revPBE run on gallium aluminum nitride (GaAl₂N₃) (space group Cm, #8) finished: computed band gap Eg = 3.26 eV [observed: GaAl2N3 (alloy, P63mc): band gap = 4.87 eV (film, optical transmittance and reflectance)]
TPSS run on NaCl-type RbH (110) surface, slab thickness = 16.8 Å finished: computed band gap Eg = 2.55 eV [observed: bulk RbH (Fm-3m): optical gap = 4.91 eV (at an unstated temperature, by optical transmission)]